Simulation summary

* OsCrPb2O6 [P4/mmm]: r2SCAN+U calculated minimum direct energy gap 0.85 eV
* hafnium(IV) nitride (Hf3N4) [R-3m]: PBE calculated minimum direct energy gap 1.56 eV [experimental value: Hf3N4 (I-43d): band gap 2.05 eV (soft X-ray absorption and emission spectroscopy)]
* WLa2O6 [I-42m]: PBE calculated minimum direct energy gap 4.24 eV
* BiRb3F6 [Fm-3m]: PBE calculated minimum direct energy gap 4.63 eV